[PBE] Re3B (Cmcm), at 3 gigapascals: lattice constant a = 2.895 Å, b-axis length = 9.375 Å, lattice constant c = 7.322 Å, ρ = 19.03 g/cc, avg. NN distance r_NN = 2.228 Å, shortest Re–neighbor distance in the first coordination shell = 2.213 Å [experiment: Re3B (Cmcm): a = 2.89, b = 9.313, c = 7.258 Å (diffraction, on the paper's own axes); Re3B (orthorhombic, Cmcm) at ambient pressure: density 19.36 g/cm³ (theoretical density)]